DFT results

Lu<sub>2</sub>AgTl (space group Fm-3m), under 1.5 GPa by r²SCAN => density of states within about 0.2 eV of the Fermi level 0.511 states/eV per atom, mean Fermi velocity 4.026 10⁵ m/s
MnNi2In (space group Fm-3m) by PW91 => volume 13.9 Å³ per atom [experimental value: volume = 13.96 Å³/atom (diffraction)]
TiWCoAl3 (space group Amm2) by GGA-PBEsol => net magnetic moment 0.06 μB per atom
ordered Mg<sub>0.75</sub>Cd<sub>0.25</sub>F<sub>2</sub> (space group Cmmm), +3% uniaxial strain parallel to [100] by PBE0@PBE => theoretical band gap 7.81 eV